DFT results

crystal, symmetry, system, method, atomic volume [Å3/atom], experiment
LaAu3O6, "C2/c, monoclinic", -, r2SCAN meta-GGA, 14.7, -
Ba3PbZrO7, "I4mm, tetragonal", -, HSE06 hybrid DFT, 16.3, -
Bi2O3, Pa-3, no spin, HSE06 hybrid DFT, 18.8, Bi2O3 (P-421c): volume 16.91 Å³/atom (diffraction)
VSbO5, C2/c, -, r2SCAN+U+rVV10, 14.1, -
Ba5MgSc2Mo2O15, Immm, -, HSE06 hybrid DFT, 13.6, -
HfW2N4, "Pnnm, orthorhombic", -, r2SCAN meta-GGA, 11.3, -
Sc3BO6, Pnma, -, r2SCAN meta-GGA, 10.8, -
Mn5Ge3, "P63/mcm, hexagonal", -, r2SCAN meta-GGA, 14.0, -
Ac2SiO4Te, Pbcm, -, r2SCAN+rVV10, 18.1, -
double perovskite Ba2CaTeO6, -, -, r2SCAN meta-GGA, 14.9, -
MnAl4, "Im-3m, cubic", -, r2SCAN meta-GGA, 17.9, -
CaCdNb2O7, "Ima2, orthorhombic", -, DFT (PBEsol), 12.8, -